Simulation summary

Mn₃Co₄Al (Cmmm), Cmmm chemical order, 42% hetero-pairs by PET-OMat-S (machine-learned potential) → shear modulus (Hill average) 94.52 GPa, Young's modulus (Hill average) 244.9 GPa, highest zone-centre vibration of the computed cell 358.2 cm⁻¹, energy relative to the I4/mmm order 3.489 meV/atom, Poisson's ratio (Hill average) 0.296, longitudinal speed of sound in a polycrystal 6.500 km/s
Zr3CN2 (P63/mmc) by PET-OMat-S (machine-learned potential) → shear modulus (Hill average) 140.7 GPa, Young's modulus (Hill average) 349.3 GPa, energy relative to the P-6m2 order -13.78 meV/atom, Poisson's ratio (Hill average) 0.242, longitudinal speed of sound in a polycrystal 7.702 km/s, transverse speed of sound in a polycrystal 4.495 km/s
SbAlBr₆ (C2/m) by PET-OMat-S+D3(BJ) (machine-learned potential) → shear modulus (Hill average) 3.93 GPa, Young's modulus (Hill average) 10.06 GPa, Poisson's ratio (Hill average) 0.280
Ca2MgSi2O7 (P-421m) by PBEsol → shear modulus (Hill average) 35.09 GPa, Young's modulus (Hill average) 93.47 GPa, elastic constant C11 146.2 GPa, elastic constant C12 89.31 GPa, elastic constant C13 52.71 GPa; vs measured: C11 = 175 GPa (295 K, piezoelectric resonance), C13 = 66 GPa (295 K, piezoelectric resonance)
Ba₂SnSb₂ (Immm) by MACE-MPA-0 (machine-learned potential) → shear modulus (Hill average) 16.04 GPa, Young's modulus (Hill average) 41.96 GPa, Poisson's ratio (Hill average) 0.308, longitudinal speed of sound in a polycrystal 3.144 km/s, transverse speed of sound in a polycrystal 1.657 km/s, elastic Debye temperature 166.8 K
MgSn₂PbTe₄ (P2/m), in the unit cell of MgSn₂CdTe₄ by BEEF-vdW → shear modulus (Hill average) 25.25 GPa, Young's modulus (Hill average) 64.37 GPa, Poisson's ratio (Hill average) 0.275, longitudinal speed of sound in a polycrystal 3.542 km/s, transverse speed of sound in a polycrystal 1.974 km/s, elastic Debye temperature 207.5 K
Ag₈Pb (I4/mmm) by PET-MAD-S 1.6 (machine-learned potential) → shear modulus (Hill average) 20.27 GPa, Young's modulus (Hill average) 55.86 GPa, elastic constant C11 109.9 GPa, elastic constant C12 48.12 GPa, elastic constant C13 68.56 GPa, elastic constant C33 95.67 GPa
NaScAg₂Cl₆ (R3) by SevenNet-l3i5 (machine-learned potential) → shear modulus (Hill average) 6.32 GPa, Young's modulus (Hill average) 17.56 GPa, elastic constant C11 37.98 GPa, elastic constant C12 23.77 GPa, elastic constant C13 19.90 GPa, elastic constant C33 34.10 GPa